{"compound": "ZnPoO3", "space_group": "R3c, rhombohedral", "method": "HSE06", "calculated energy band gap [eV]": 4.33}
{"compound": "YBiO2Br2", "space_group": "Pmma", "method": "HSE06", "calculated energy band gap [eV]": 4.37}
{"compound": "ZrPdAu", "space_group": "I4mm", "method": "r²SCAN+rVV10", "calculated energy band gap [eV]": 0.00}
{"compound": "Na2KPO4", "space_group": "I-42m, tetragonal", "method": "r2SCAN", "calculated energy band gap [eV]": 5.11}
{"compound": "CuTe2I", "space_group": "P2_1/c, monoclinic", "experiment": "optical gap = 1.2 eV (single crystal, 298 K, spectral reflectance)", "method": "HSE06", "calculated energy band gap [eV]": 1.46}
{"compound": "Al4GeO2(AsO4)4", "space_group": "P1", "system": "start: r²SCAN", "method": "GW (G0W0@r²SCAN)", "calculated energy band gap [eV]": 6.91}
{"compound": "Zn3K2S4", "space_group": "Ibam, orthorhombic", "experiment": "Zn3K2S4 (P2/c): band gap = 3.7 eV (powder, diffuse reflectance)", "method": "HSE06", "calculated energy band gap [eV]": 3.77}
{"compound": "LiEr2NS2", "space_group": "P-3m1", "method": "HSE06", "remark": "4f levels left out", "calculated energy band gap [eV]": 1.75}
{"compound": "zinc-blende AlP", "space_group": "F-43m", "experiment": "band gap = 2.45 eV (zincblende, 298 K, indirect)", "method": "r²SCAN+rVV10", "calculated energy band gap [eV]": 1.87}
{"compound": "ScBa3Te2Se3", "space_group": "P6_3/mcm, hexagonal", "method": "r²SCAN+rVV10", "calculated energy band gap [eV]": 0.00}
{"compound": "CuNiY2", "space_group": "Pm-3m, cubic", "method": "r2SCAN", "calculated energy band gap [eV]": 0.00}
{"compound": "Pt4Ge3P", "space_group": "Pm, monoclinic", "method": "PBE", "calculated energy band gap [eV]": 0.00}
{"compound": "chalcopyrite CuBSe2", "method": "an optimally tuned hybrid with spin-orbit coupling", "calculated energy band gap [eV]": 2.48}
{"compound": "Sc2SiI2", "space_group": "R-3m, rhombohedral", "method": "HSE06", "calculated energy band gap [eV]": 0.28}
{"compound": "LiPbBr3", "space_group": "R3c", "method": "HSE06", "calculated energy band gap [eV]": 4.30}
{"compound": "Th2BiN2", "space_group": "I4/mmm, tetragonal", "method": "PBE", "calculated energy band gap [eV]": 0.00}
{"compound": "Y2LaO3Br3", "space_group": "C2/m, monoclinic", "method": "r2SCAN", "calculated energy band gap [eV]": 4.01}
{"compound": "Rb2PtF6 (rubidium hexafluoroplatinate(IV))", "space_group": "P-3m1, trigonal", "method": "DD-r²SCANH with spin-orbit coupling", "calculated energy band gap [eV]": 7.88}
{"compound": "PaON", "space_group": "P4/nmm, tetragonal", "method": "HSE06", "calculated energy band gap [eV]": 2.90}
{"compound": "Be2RuSi", "space_group": "Fm-3m, cubic", "method": "r2SCAN", "calculated energy band gap [eV]": 0.00}
{"compound": "CaIF", "space_group": "P4/nmm, tetragonal", "method": "DD-r²SCANH with spin-orbit coupling", "calculated energy band gap [eV]": 6.32}
{"compound": "nitratine (NaNO3)", "space_group": "R-3c", "method": "r2SCAN", "calculated energy band gap [eV]": 3.65}
{"compound": "sulvanite-type copper niobium selenide", "experiment": "band gap = 2.13 eV (optical)", "method": "HSE06", "calculated energy band gap [eV]": 2.16}
{"compound": "ThP2", "space_group": "Fm-3m, cubic", "method": "r²SCAN+rVV10", "calculated energy band gap [eV]": 0.00}